DFT results

crystal, symmetry, observed, theory, remark, result
rhombohedral Mg2Zn2TeSe3, "R3m, No. 160", -, MACE-MPA-0 (machine-learned potential), -, elastic constant C44 15.57 GPa; highest phonon frequency at q = 0 for the cell used in the calculation 312.5 cm^-1; νH 0.320; longitudinal sound speed in the polycrystalline material 4.085 km s⁻¹; transverse sound velocity vt of the polycrystalline aggregate 2.100 km s⁻¹; θD^el 233.0 K
In5As4Sb, I-4m2, -, PBEsol, -, elastic constant C44 31.94 GPa; νH 0.298; estimated Vickers hardness (empirical correlation) 3.695 GPa; longitudinal sound speed in the polycrystalline material 3.896 km s⁻¹; transverse sound velocity vt of the polycrystalline aggregate 2.089 km s⁻¹; θD^el 224.8 K
ZnSiO3, R32, -, MACE-MPA-0 (machine-learned potential), -, elastic constant C44 78.84 GPa
tetragonal NaKH2, "P4/mmm, No. 123", -, MACE-MPA-0 (machine-learned potential), -, elastic constant C44 13.55 GPa; νH 0.214; longitudinal sound speed in the polycrystalline material 5.241 km s⁻¹; transverse sound velocity vt of the polycrystalline aggregate 3.161 km s⁻¹; θD^el 392.0 K
Hg2SSe, P3m1, -, Stillinger-Weber (force field), -, elastic constant C44 19.19 GPa; νH 0.340; longitudinal sound speed in the polycrystalline material 3.314 km s⁻¹; transverse sound velocity vt of the polycrystalline aggregate 1.631 km s⁻¹; θD^el 182.8 K
trigonal Sr2CaF6, "P-3m1, No. 164", -, PET-MAD-S 1.6+D3(BJ) (machine-learned potential), -, elastic constant C44 38.16 GPa
tetragonal Ca4OF6, "P4_2/nmc, No. 137", -, SevenNet-0 (machine-learned potential), -, elastic constant C44 34.61 GPa; highest phonon frequency at q = 0 for the cell used in the calculation 433.7 cm^-1; νH 0.293; longitudinal sound speed in the polycrystalline material 6.451 km s⁻¹; transverse sound velocity vt of the polycrystalline aggregate 3.490 km s⁻¹; θD^el 470.9 K
trigonal CaAl2PbSi, "P3m1, No. 156", -, PET-OMAD-S (machine-learned potential), -, elastic constant C44 14.41 GPa
trigonal MgGeN2, "P3m1, No. 156", -, PET-OMat-S (machine-learned potential), -, elastic constant C44 57.31 GPa
rhombohedral ScTiCN, "R3m, No. 160", -, PET-OMAD-S (machine-learned potential), -, elastic constant C44 172.5 GPa
rhombohedral Cd3Zn2S3Se2, "R3m, No. 160", -, PET-MAD-S 1.6+D3(BJ) (machine-learned potential), -, elastic constant C44 16.54 GPa; νH 0.356; longitudinal sound speed in the polycrystalline material 4.150 km s⁻¹; transverse sound velocity vt of the polycrystalline aggregate 1.964 km s⁻¹; θD^el 228.5 K
hexagonal HfMoN2, "P-6m2, No. 187", -, PET-OMat-S (machine-learned potential), -, elastic constant C44 118.1 GPa; νH 0.311; longitudinal sound speed in the polycrystalline material 6.220 km s⁻¹; transverse sound velocity vt of the polycrystalline aggregate 3.260 km s⁻¹; θD^el 491.9 K
tetragonal CoPd2Ni2, "I4mm, No. 107", -, PET-OMat-S (machine-learned potential), -, elastic constant C44 102.4 GPa
trigonal Ru2PtNi, "P3m1, No. 156", -, PET-OMat-S (machine-learned potential), -, elastic constant C44 70.03 GPa; νH 0.327; longitudinal sound speed in the polycrystalline material 5.229 km s⁻¹; transverse sound velocity vt of the polycrystalline aggregate 2.654 km s⁻¹; θD^el 370.6 K
hexagonal diamond Si, "P6_3/mmc, No. 194", "Si (Fd-3m): longitudinal speed of sound = 9.04 km/s, transverse speed of sound = 5.5 km/s; Si (diamond cubic, Fd-3m): Poisson's ratio = 0.28 (300 K, (100) orientation); Si (diamond, Fd-3m): Debye temperature = 647 K (0 K)", r2SCAN, -, elastic constant C44 54.17 GPa; νH 0.215; longitudinal sound speed in the polycrystalline material 9.021 km s⁻¹; transverse sound velocity vt of the polycrystalline aggregate 5.434 km s⁻¹; θD^el 657.9 K
CdGeN2, P3m1, -, PET-OMAD-S (machine-learned potential), -, elastic constant C44 41.07 GPa
rhombohedral CdHgPCl, "R3m, No. 160", -, PBE+D3(BJ), doubtful, elastic constant C44 0.83 GPa; νH 0.399
NiClI, R3m, -, LDA, -, elastic constant C44 7.61 GPa; largest local spin magnetic moment μ_spin 1.162 Bohr magnetons; νH 0.276
trigonal YSc2N3, "P-3m1, No. 164", -, SevenNet-0 (machine-learned potential), -, elastic constant C44 105.0 GPa
chalcopyrite CdSiAs2, "I-42d, No. 122", -, LDA, -, elastic constant C44 47.17 GPa; νH 0.288; longitudinal sound speed in the polycrystalline material 4.763 km s⁻¹; transverse sound velocity vt of the polycrystalline aggregate 2.597 km s⁻¹; θD^el 302.3 K
trigonal InGa3Al2P6, "P3m1, No. 156", -, GFN1-xTB (tight binding), -, elastic constant C44 28.71 GPa; νH 0.283; estimated Vickers hardness (empirical correlation) 5.430 GPa
tetragonal AgGaTe2, "I-42d, No. 122", "longitudinal speed of sound = 2.99 km/s, Debye temperature = 212 K (chalcopyrite)", PBEsol, -, elastic constant C44 24.37 GPa; νH 0.336; longitudinal sound speed in the polycrystalline material 3.489 km s⁻¹; transverse sound velocity vt of the polycrystalline aggregate 1.734 km s⁻¹; θD^el 186.8 K
In2SeS, P3m1, -, PBE+D3(BJ), -, elastic constant C44 10.53 GPa
rhombohedral InGaSSe, "R3m, No. 160", -, PET-MAD-S 1.6+D3(BJ) (machine-learned potential), -, elastic constant C44 10.98 GPa